Simulation summary

orthorhombic hafnium titanium nitride (HfTiN) [#65], +2.4% [001] uniaxial strain | PET-OMat-S (machine-learned potential) | volume per atom 14.1 Å³ per atom
trigonal Hf₄SSe₇ [#156], -1% (0001) biaxial strain | HSE06@PBE | theoretical direct gap Eg,dir 2.132 eV
hexagonal boron nitride (BN) [#187], +3% (0001) biaxial strain | vdW-DF | theoretical direct gap Eg,dir 4.229 eV [expt.: BN (hexagonal layered, P63/mmc): smallest direct gap 6.36 eV (film, 300 K, photocurrent excitation spectroscopy)]
monoclinic indium gallium sulfide (InGaS₃) [#12], +2% (100) biaxial strain | GLLB-SC | theoretical Eg 1.62 eV [expt.: unstrained InGaS3 (P61): band gap 2.73 eV (imaging spectroscopic ellipsometry)]
tetragonal magnesium cadmium zinc oxide (Mg₂CdZnO₄) [#99], +0.8% [110] uniaxial strain | PW91 | volume per atom 11.0 Å³ per atom
Al₂SeS, isolated sheet | r²SCAN | harmonic mean of the directional hole effective masses 2.603 m0
tetragonal Y₆SiC₂Pb [#123] | PET-OMAD-S (machine-learned potential) | lowest optical phonon frequency at Γ (imaginary shown as negative) 75.14 cm⁻¹
cubic calcium titanium oxide [#221] | GGA-PBE | cell parameter a 3.880 Å | density 3.865 g/cc | mean nearest-neighbour distance 2.101 Å | shortest center-to-vertex distance in the O coordination polyhedron 1.940 Å | largest O–ligand distance in the first coordination shell 1.940 Å [expt.: a = 3.85 Å (cubic perovskite, pseudocubic); CaTiO3 (perovskite, Pnma): density 4 g/cm³ (approximate)]
cadmium thiogallate (CdGa₂S₄) | GGA-PBEsol | volume per atom 22.4 Å³ per atom [expt.: volume 22.37 Å³/atom (diffraction)]
monoclinic hafnium zirconium titanium nitride (Hf₂ZrTiN₄) [#8], -3% (010) biaxial strain | PET-OMAD-S (machine-learned potential) | strain energy Es 30.80 meV per atom | ⟨σ∥⟩ (tension positive) -15.94 GPa
rhombohedral chromium rubidium oxide (CrRbO₂) [#166], at a pressure of 10 GPa | GGA-PBEsol | electronic DOS in a window of about ±0.2 eV centered on the Fermi energy 0.331 states/eV per atom | avg. Fermi velocity vF 2.193 10⁵ m/s | degree of spin polarisation around EF 61.30 % | maximum site-projected spin moment 2.312 μB
AlBN2 [P3m1], -2% biaxial strain in the (0001) plane | HSE06@PBE | theoretical direct gap Eg,dir 6.119 eV
fcc copper | GGA-PBEsol | volume per atom 11.4 Å³ per atom [expt.: volume 11.50 Å³/atom (diffraction)]
orthorhombic hafnium titanium niobium oxide (HfTi₂NbO₈) [#44] | HSE | theoretical Eg 0.00 eV
orthorhombic tantalum(V) oxide (Ta₂O₅) [#65] | DFT-LDA | volume per atom 13.6 Å³ per atom [expt.: Ta2O5 (Pmmm): volume 12.73 Å³/atom (diffraction)]
HfTi3Si4 [P21/m], +3% biaxial strain in the (001) plane, other dimensions held | WC | theoretical Eg 0.00 eV
hexagonal CaAg₅ intermetallic [#191] | MACE-MPA-0 (machine-learned potential) | volume per atom 21.7 Å³ per atom
tetragonal niobium monophosphide (NbP) [#109], -0.75% (100) biaxial strain | PET-MAD-S 1.6 (machine-learned potential) | lowest optical phonon frequency at Γ (imaginary shown as negative) 178.2 cm⁻¹
rhombohedral MnZnPBr [#160] | rev-vdW-DF2 | volume per atom 20.5 Å³ per atom
monoclinic tantalum niobium carbide (Ta₃NbC₄) [#10] | GGA-PBE | electronic DOS in a window of about ±0.4 eV centered on the Fermi energy 0.332 states/eV per atom | energy relative to the C2/m ordering with 42% unlike pairs 0.138 meV per atom
TiSiC2 [P3m1] | GGA-PBE | lowest optical phonon frequency at Γ (imaginary shown as negative) 95.00 cm⁻¹ | mean clamped-ion dielectric constant 12.59 | directionally averaged long-wavelength refractive index 3.548
trigonal hafnium zirconium nitride (HfZr₂N₃) [#164], +2% equibiaxial strain in (0001), other strain components zero | GGA-PBE | electronic DOS in a window of about ±0.4 eV centered on the Fermi energy 0.343 states/eV per atom | strain energy Es 16.26 meV per atom | ⟨σ∥⟩ (tension positive) 10.71 GPa
orthorhombic Ge₉Sn [#44] | GFN1-xTB (tight binding) | volume per atom 25.0 Å³ per atom
trigonal lead germanide (PbGe₁₁) [#156] | GGA-PBEsol (remark: without LO-TO splitting) | maximum zone-center phonon frequency (no LO-TO splitting) 277 cm⁻¹
FeCo2CSn [P4/mmm] | GGA-PBE | net magnetic moment μ 0.49 μB/atom
orthorhombic hafnium tungsten oxide (HfWO₅) [#31], -0.5% (010) biaxial strain | PET-OMat-S (machine-learned potential) | strain energy Es 0.798 meV per atom | ⟨σ∥⟩ (tension positive) -1.815 GPa
orthorhombic aluminum oxide (Al₃O₄) [#74] | MACE-MPA-0 (machine-learned potential) (remark: doubtful: it relaxed to a cell whose proportions differ from the given one's by over 8%) | E_form -2.73 eV/atom
tetragonal zirconium nitride (Zr₂N) [#136] | r²SCAN | volume per atom 16.2 Å³ per atom
tetragonal Pb₂SSe [#123] | r²SCAN | theoretical Eg 0.60 eV [expt.: PbS0.5Se0.5 (alloy, Fm-3m): band gap 0.33 eV (300 K)]
tetragonal KAg₂SbTe₄ [#121] | HSE06@PBE | theoretical Eg 0.80 eV
In4GaAs2Bi3 [I-4m2], on the lattice of In4GaAs2Sb3 | SevenNet-0 (machine-learned potential) (remark: without LO-TO splitting) | maximum zone-center phonon frequency (no LO-TO splitting) 206 cm⁻¹
tetragonal copper thallium telluride (Cu₂TlTe₂) [#139], at a pressure of 3 GPa | SCAN | electronic DOS in a window of about ±0.2 eV centered on the Fermi energy 0.295 states/eV per atom